Simulation summary

Q: What does optB88-vdW give for the neutral V_Si defect (site 1 of 3) in La₂Ir₃PdSi₄ in No. 115 (supercell size: 30 atoms)?
A: The electronic density of states near the Fermi level (within about 0.4 eV) is 0.664 states/eV per atom.

Q: What does DFT (PBEsol) give for the (111) surface of NbRh3 in Pm-3m (11.1 Å film)?
A: The E_surf is 2.7 J/m².

Q: What does r2SCAN+SOC give for a (111)-oriented surface of RuIr₃ in No. 221 (6.6 Å slab)?
A: The electronic density of states near the Fermi level (within about 0.2 eV) is 1.229 states/eV per atom.

Task: estimate the EAM (force field) result for AgCu₂Al₂ in No. 127.
Answer: average volume per atom 16 Å3/atom

Q: What does DFT (r2SCAN) give for Pt₃Cu₂ in No. 166?
A: The electronic density of states near the Fermi level (within about 0.2 eV) is 0.756 states/eV per atom.

Task: estimate the DFT (PBEsol) result for Hf2Ta3VC6 in P3m1.
Answer: electronic density of states near the Fermi level (within about 0.4 eV) 0.304 states/eV per atom

Task: estimate the MGGAC result for the (100) surface of Pd2Ge in I4/mmm (13.9 Å film).
Answer: electronic density of states near the Fermi level (within about 0.2 eV) 0.404 states/eV per atom

Task: estimate the AM05 result for Ca₅Hg₃ in No. 69.
Answer: electronic density of states near the Fermi level (within about 0.4 eV) 0.859 states/eV per atom

Q: What does DFT (r2SCAN) give for TiTa₂W₂Mo₄ in No. 12?
A: The average volume per atom is 16 Å3/atom.

Q: What does BLYP give for the (11-20) surface of RbCrSe2 in R3m (5.7 Å film)?
A: The largest local magnetic moment (spin contribution) is 3.353 μ_B.

Task: estimate the DFT (r2SCAN) result for a (100)-oriented surface of BaLaSi₂ in No. 63 (4.6 Å slab).
Answer: work function 2.8 eV

Q: What does DFT (PBEsol) give for the (001) surface of stishovite (SiO2) in P42/mnm (9.4 Å film)?
A: The calculated direct gap E_g,dir is 2.413 eV.
When bulk SiO2 (P42/mnm) is measured, the optical gap is 8.75 eV (single crystal, 290 K, optical absorption threshold).

Q: What does hybrid DFT (HSE06) give for the neutral V_Pb defect in Sc₂Pd₂Pb in No. 127 (supercell size: 30 atoms)?
A: The electronic density of states near the Fermi level (within about 0.4 eV) is 0.467 states/eV per atom.

Task: estimate the DFT (r2SCAN) result for the (311) surface of VPt3 in Pm-3m (4.7 Å film).
Answer: total magnetic moment per atom 0.3 μ_B/atom

Q: What does DFT (r2SCAN) give for a (010)-oriented surface of MoRuGe₄ in No. 11 (3.5 Å slab)?
A: The electronic density of states near the Fermi level (within about 0.2 eV) is 0.838 states/eV per atom.

Q: What does hybrid DFT (HSE06) give for a (010)-oriented surface of Hg₃SeTe₂ in No. 44 (6.8 Å slab) (remark: doubtful: it includes the strain energy of another functional's geometry)?
A: The E_surf is 0.1 J/m².

Task: estimate the DFT (PBEsol) result for Hf₂Mn₃Ge in No. 166.
Answer: a 4.884 angstrom and unit-cell edge length c 12.24 angstrom

Q: What does DFT (PBEsol) give for a neutral Co-on-Ru antisite in LaRuCoB2 in I-4m2 (25-atom cell, from the pure elements)?
A: The formation energy is -0.1 eV.

Task: estimate the HISS result for the S_O defect in Fe₃AuO in No. 63 (1-in-6 replacement).
Answer: total spin moment m_s of the cell 61.9 μ_B and largest local magnetic moment (spin contribution) 3.475 μ_B

Task: estimate the PBEsol+DMFT result for the neutral V_Sr defect in SrCo₃B₂ in No. 191 (supercell size: 36 atoms).
Answer: highest long-lived on-site d-electron moment in the paramagnetic (PM) phase 0.195 μ_B and largest instantaneous d-shell magnetic moment 1.388 μ_B

Task: estimate the r2SCAN+SOC result for the neutral V_Ta defect (14-fold site) in Ta₃W₄ in No. 139 (supercell size: 35 atoms).
Answer: electronic density of states near the Fermi level (within about 0.4 eV) 0.641 states/eV per atom

Task: estimate the rVV10 result for a neutral Al vacancy (site 3 of 3) in Al3B5N5P3 in Cm (32-atom cell, from the pure elements).
Answer: formation energy 4.8 eV

Task: estimate the WC result for a (100)-oriented surface of CoIn₅ in No. 140 (3.5 Å slab) (remark: doubtful).
Answer: electronic density of states near the Fermi level (within about 0.4 eV) 0.817 states/eV per atom

Task: estimate the DFT-LDA result for a (001)-oriented surface of ScMnGe in No. 139 (13.4 Å slab).
Answer: total magnetic moment per atom 0.4 μ_B/atom